Calculated properties

Sc2Ge2Te5 in P-3m1, trigonal; DFT (LDA); electron effective mass 0.49 m_e
SiGe in C2/c, monoclinic, under 2 GPa; DFT-PBE (remark: doubtful); electron effective mass 0.27 m_e
In3SbP2 in Cc; revTPSS (remark: doubtful: it includes the strain energy of another functional's geometry); formation energy -0.09 eV/atom
Sn6GeSi9 in R3m, -0.5% uniaxial strain along [11-20]; GFN1-xTB (tight binding); energy relative to the unstrained cell 0.008 meV/atom; uniaxial stress, positive in tension -0.118 GPa
Mo2SeTe3 in P3m1, trigonal, ordering with P3m1 symmetry, 20% of pairs unlike; HSE06@PBE; calculated band gap 0.99 eV
Ge in Ia-3; PET-OMat-S (machine-learned potential); volume 21.8 Å³/atom [lab value: Ge (Fd-3m): volume 22.63 Å³/atom (298 K, diffraction)]
InRhLi2O4 in P-3m1, trigonal; DFT (r2SCAN); volume 12.7 Å³/atom
Bi2O2Se in I4/mmm, tetragonal, under 3 GPa; DFT-PBE; lowest optical phonon at the zone centre (negative if imaginary) 54.57 cm⁻¹
Al6PAs5 in Pm, monoclinic, biaxial ε∥ = -4.5%, (001) plane; DFT (r2SCAN); electron effective mass 0.30 m_e
NbCoF7 in P21/m, monoclinic; PBE+U; formation energy -2.98 eV/atom
SnSiC2 in P-4m2, tetragonal; GW (G₀W₀@PBE); calculated band gap 1.75 eV
Al2NiPt in P21, monoclinic, biaxial ε∥ = +1.6%, (010) plane; SCAN; energy relative to the unstrained cell 7.168 meV/atom; mean in-plane stress, positive in tension 5.441 GPa